With DFT (r2SCAN), we obtain for InZnPd₁₀ (C2/m) a ΔEf of -0.3 eV atom⁻¹.

With hybrid DFT (HSE06), we obtain for Ga₃PAs₂ (Imm2) a calculated band-gap energy of 1.8 eV.

Calculations on Al₂In₂NP₃ (Pmm2) (uniaxial strain ε = +3% along [010]) with DFT (r2SCAN) yield a lowest zone-centre optic mode frequency (negative when imaginary) of 73.39 cm⁻¹.

Calculations on SnLiNaO₃ (C2) with SevenNet-0 (machine-learned potential) yield a bulk modulus B0 of 61 GPa.

Calculations on Ga₇P₂Sb₅ (R3m) with TASK yield a calculated band-gap energy of 0.0 eV.

With hybrid DFT (HSE06), we obtain for CuInLa₂ (Fm3̄m) (in the La₂AgCu lattice) a calculated band-gap energy of 0.0 eV.

Calculations on CdNaRbTe₂ (I4̄m2) with DFT (r2SCAN) yield an orientationally averaged electronic relative permittivity εr,∞ of 5.335 and a mean long-wavelength refractive index of 2.310.

With DFT (r2SCAN), we obtain for monoclinic wolframite scandium niobate a lattice parameter a of 4.828 Å, a b lattice parameter of 5.694 Å, a c-axis lattice parameter of 5.101 Å, a crystallographic density Dx of 4.781 g cm⁻³, an average nearest-neighbor distance ⟨dNN⟩ of 1.944 Å and a conventional-cell β of 91.13 degrees.

Calculations on Zn₃HgTe₄ (Cm) with DFT (r2SCAN) yield a hole effective mass mh* harmonically averaged over directions of 0.220 m_0.

Calculations on PdPtZr₂ (Cmmm) with r2SCAN+rVV10 yield a ΔEf of -0.8 eV atom⁻¹.

With HSE06+D3, we obtain for Li₂HfCl₆ (lithium hafnium chloride) (P3̄1m) (in the Li₂HfBr₆ lattice) a calculated band-gap energy of 5.6 eV.

Calculations on ZrO2 (C2/m) with vdW-DF-C09 yield a mean atomic volume of 15 Å³/atom. Measurements on ZrO2 (P21/c) find a volume of 11.70 Å³/atom (diffraction).

Calculations on AlCuNiTi (P6̄m2) with DFT (PBEsol) (remark: without LO-TO splitting) yield a highest phonon wavenumber at q = 0 (without LO–TO splitting) of 376 cm⁻¹.

Calculations on WC-type niobium nitride (+3% shear deformation between [112̄0] and [11̄00]) with DFT (PBEsol) (remark: doubtful) yield an electron-phonon interaction constant lambda of 0.099 and an electronic mean free path at T = 300 K of 22.72 nm. When unstrained NbN (phase not stated) is measured, the electron–phonon coupling constant is 0.95 (femtosecond pump-probe reflectivity).

With PET-OMAD-S (machine-learned potential), we obtain for ZnLi₂SiTe₄ (I4̄2m) (remark: without LO-TO splitting) a highest phonon wavenumber at q = 0 (without LO–TO splitting) of 373 cm⁻¹.

Calculations on Sn₂AlGaCo₄ (Pmmm) with BLYP (remark: doubtful: it includes the strain energy of another functional's geometry) yield a ΔEf of 0.1 eV atom⁻¹.

Calculations on In₂La₃ (Immm) (under biaxial strain of -2.4% in the (010) plane) with DFT (PBEsol) yield a DOS within ~0.2 eV of EF of 0.861 states/eV per atom, an elastic strain energy of 7.662 meV atom⁻¹ and an average in-plane stress (tensile positive) of -1.752 GPa.

With hybrid DFT (HSE06), we obtain for BeCsAs (P4/nmm) a calculated direct gap Eg,dir of 1.264 eV and a hole effective mass mh* harmonically averaged over directions of 0.279 m_0.

With PET-OMat-S (machine-learned potential), we obtain for B₂NP (Pmc2₁) (+3.6% biaxial strain parallel to (001), zero out-of-plane strain) an elastic strain energy of 37.68 meV atom⁻¹ and an average in-plane stress (tensile positive) of 17.72 GPa.

With DD-r2SCANH, we obtain for MgNbVO2F8 (Cm) a calculated band-gap energy of 7.8 eV.

Calculations on Li2TaNbO6 (Amm2) with DFT (PBEsol) yield a low-frequency dielectric constant of 9.

Calculations on AlGa₂N₂As (Cm) with DFT (PBEsol) (remark: without LO-TO splitting) yield a highest phonon wavenumber at q = 0 (without LO–TO splitting) of 642 cm⁻¹.

With DFT (r2SCAN), we obtain for Sn₅Ge₂Si₃ (R3m) a DOS within ~0.2 eV of EF of 0.120 states/eV per atom, a Hill shear modulus of 30.87 GPa, an isotropic Young's modulus in the Voigt–Reuss–Hill (VRH) scheme of 78.13 GPa, a C11 of 91.97 GPa, a C12 of 36.71 GPa and a C13 of 30.99 GPa.

Calculations on AgAlSnSe4 (I-4) with DFT (LDA) yield a ΔEf of -0.5 eV atom⁻¹.